Formula; Symmetry; Method; Formation enthalpy [eV/atom]; experimental value
L10 FePt; P4/mmm, tetragonal; r2SCAN; -0.33; formation enthalpy -45.9 kJ/mol (give or take 0.02)
Nb4Co3Ir; I4/mmm, tetragonal; PBEsol; -0.18; -
Cs2SnCl2I2; I4/mmm, tetragonal; HSE06; -1.51; -
KCuS; Pnma, orthorhombic; PBEsol; -0.73; -